rhombohedral BaCu<sub>2</sub>Ga (R-3m, #166) was studied in DFT-PBE, where its average volume per atom equals 23.1 Å³/atom.
a hole in MgO under strains of +0.5% and −2% was studied in PBEsol+U, where its self-trapping energy equals 0.239 eV, its E<sub>a</sub> (hopping) equals 0.391 eV and its optical depth (E<sub>opt</sub>) equals 1.81 eV.
The (001) surface of Lu4In2Se7 (Amm2) was studied in r²SCAN+rVV10, where its surface energy σ equals 0.54 J/m^2.
Within HSE06+D3, orthorhombic YSI (Pmmn, #59) is found to have a theoretical minimum vertical gap between the valence and conduction bands of 3.40 eV, a crystal density of 4.27 g/cm3 and an E<sub>compound</sub> − E<sub>competing</sub> phases of 24 meV atom⁻¹. In experiments on YSI (hexagonal), the density is 4.03 g/cm³ (X-ray density).
Within DFT-r2SCAN, TbRh2Si2 (I4/mmm) is found to have an average volume per atom of 16.3 Å³/atom. Experimentally, it has a volume of 16.16 Å³/atom (diffraction).
Si: the Si(001) surface with 1 C, 1 O and 1 H added, structure 1b3edc was studied in PBEsol, where its E − E<sub>start</sub> equals -0.31 eV.
HfO2: polar orthorhombic HfO2 with 1 O, 1 Zr and 1 H added, and 1 Hf removed, in charge state −2, structure 591a2f was studied in PBEsol, where its E − E<sub>start</sub> equals 0.10 eV.
orthorhombic MgHg<sub>2</sub> (Pnma, #62) was studied in DFT-r2SCAN, where its magnetic moment per atom equals 0.00 μB/atom.
Within DFT-r2SCAN, an orthorhombic HfZr<sub>2</sub>(1 0 0) slab (Cmcm, #63) is found to have a surface energy σ of 1.74 J/m^2.
tetragonal KNa<sub>2</sub>RhH<sub>4</sub> (I4/m, #87) was studied in DFT-r2SCAN, where its E<sub>f</sub> equals -0.30 eV per atom.
monoclinic Nb<sub>2</sub>O<sub>3</sub>Br<sub>4</sub> (C2, #5) was studied in r²SCAN+rVV10, where its average volume per atom equals 24.0 Å³/atom.
Within DFT-r2SCAN, monoclinic K<sub>3</sub>NaMo<sub>2</sub>O<sub>8</sub> (C2/c, #15) is found to have a magnetic moment per atom of 0.00 μB/atom.
Cu3PS4 (P63mc) was studied in r²SCAN+rVV10, where its average volume per atom equals 16.9 Å³/atom. In experiments on Cu3PS4 (Pmn21), the volume is 17.52 Å³/atom (diffraction).
Within r²SCAN+rVV10, monoclinic TlInO<sub>2</sub>Cl<sub>2</sub> (P2<sub>1</sub>/m, #11) is found to have an average volume per atom of 20.1 Å³/atom.
orthorhombic Sr<sub>2</sub>PdAs<sub>2</sub> (Immm, #71) was studied in DFT-r2SCAN, where its E<sub>f</sub> equals -1.12 eV per atom.
tetragonal KPt<sub>2</sub>Si<sub>2</sub> (I4/mmm, #139) was studied in DFT-PBE, where its theoretical band gap equals 0.00 eV.
Within DFT-PBEsol, a contact with 3 atomic layers of MgS sandwiched between Ca and InP(110) is found to have a separation work of 1.20 J/m^2.
tetragonal CsLa<sub>6</sub>Bi<sub>3</sub> (I4/mmm, #139) was studied in DFT-PBE, where its crystal density equals 6.48 g/cm3, its E<sub>compound</sub> − E<sub>competing</sub> phases equals 50 meV atom⁻¹, its cohesive energy of the solid equals 4.00 eV per atom and its total DOS at the Fermi energy equals 1.38 per eV per atom.
Within r²SCAN+rVV10, a trigonal LiMgI<sub>3</sub>(10-12) slab (P-31m, #162) (remark: perhaps lowered by a distortion) is found to have a surface energy σ of 0.12 J/m^2.
Within DFT-PBE, a tetragonal Ti<sub>2</sub>Ir(1 0 1) slab (I4/mmm, #139) is found to have a surface energy σ of 2.33 J/m^2.
Within r²SCAN+rVV10, orthorhombic Rb<sub>2</sub>Yb<sub>5</sub>Si<sub>12</sub> (Immm, #71) is found to have a magnetic moment per atom of 0.00 μB/atom.
Within PBEsol, Al2O3: α-Al2O3 with 1 C, 1 N and 1 H added, and 1 Al removed, in charge state −1, structure 17f2a9 is found to have an E − E<sub>start</sub> of -0.78 eV.
WSe<sub>2</sub> doped to 10^20.6 cm⁻³ with niobium, grown at 1100 °C in 10^−3.5 bar of hydrogen with the anion chemical potential a fraction 0.3 of the way from the anion-poor to the anion-rich limit, and subsequently annealed at 425 °C was studied in HSE06 defect energies in mass action, where its log10 of the p-type carrier density in 1/cm³ equals 20.60, its log10 of the solubility limit in cm⁻³ equals 21.03 and its supersaturation (μ − μ<sub>sat</sub>) equals -0.291 eV.
Within RPBE, the (210) surface of ThCoSn (Pnma) (remark: on (210), nearest to Co) is found to have a dissociative chemisorption energy of N<sub>2</sub> with fragments on neighbouring sites at the RPBE level of -0.87 eV.
orthorhombic sodium lanthanum disulfide (NaLaS<sub>2</sub>) (Cmmm, #65) was studied in DFT-r2SCAN, where its magnetic moment per atom equals 0.00 μB/atom.
Within r²SCAN+rVV10, a tetragonal Ba<sub>2</sub>ZnAsN(1 1 1) slab (P4/mmm, #123) (remark: perhaps lowered by a distortion) is found to have a surface energy σ of 0.51 J/m^2.
rhombohedral KScTe<sub>2</sub> (R-3m, #166) was studied in r²SCAN+rVV10, where its crystal density equals 4.41 g/cm3, its E<sub>compound</sub> − E<sub>competing</sub> phases equals -85 meV atom⁻¹ and its cohesive energy of the solid equals 4.02 eV per atom.
Within DFT-r2SCAN, hexagonal SrIr<sub>3</sub>B<sub>2</sub> (P6/mmm, #191) is found to have a crystal density of 13.86 g/cm3, an E<sub>compound</sub> − E<sub>competing</sub> phases of 34 meV atom⁻¹, a cohesive energy of the solid of 6.48 eV per atom and a total DOS at the Fermi energy of 0.18 per eV per atom.
Within DFT-r2SCAN, KTh2PaAs4 (R-3m) (remark: the magnetic order is undecided) is found to have a magnetic moment per atom of 0.00 μB/atom.
Within PBEsol, GaN: the GaN(10−10) surface with 2 O and 1 H added, and 1 N removed, structure 05125d is found to have an E − E<sub>start</sub> of -0.37 eV.
Within DFT-PBE, a tetragonal CsPt<sub>4</sub>Ge<sub>4</sub>(1 0 0) slab (I4/m, #87) is found to have a vacuum work function of 3.00 eV.
trigonal NiZrS<sub>2</sub> (P3m1, #156) was studied in DFT-HSE06, where its theoretical minimum vertical gap between the valence and conduction bands equals 1.10 eV and its crystal density equals 5.25 g/cm3.